Simulation summary

crystal & space group & case & method & remark & result & expt. \\
\hline
HfZrN & Cmmm, no. 65 & - & MACE-MPA-0 (machine-learned potential) & - & atomic volume 15.9 Å3/atom & - \\
L21 Co₂NiGe & - & - & r2SCAN & - & DOS within ~0.2 eV of EF 0.743 states/eV per atom; avg. Fermi velocity vF 3.223 10⁵ m/s; spin polarization near the Fermi level -52.48 %; largest on-site spin moment 1.423 μB & - \\
Li₂AuIn & F4̄3m, no. 216 & - & PBE & - & atomic volume 17.5 Å3/atom & volume = 16.90 Å³/atom (diffraction) \\
Hf₂TiMoSi₄ & Pmmm, no. 47 & at 9 GPa & SCAN & doubtful & DOS within ~0.2 eV of EF 0.484 states/eV per atom & - \\